Calculated properties

Crystal & Symmetry & Case & Method & Result & expt. \\
\hline
WNi8 & I4/mmm & - & r²SCAN & calculated density 11.03 g/cm³; average nearest-neighbor distance 2.480 Å; lattice constant a 7.463 Å; lattice constant c 3.533 Å; average of the 12 shortest interatomic distances from the Ni site 2.490 Å & - \\
C6H8N2O3 & C2/c, No. 15 & at a pressure of 6 GPa & r2SCAN+D3(BJ) & mean atomic volume 7.2 Å³ per atom & C6H8N2O3 (C2/c) at ambient pressure: volume = 9.15 Å³/atom (120 K, diffraction) \\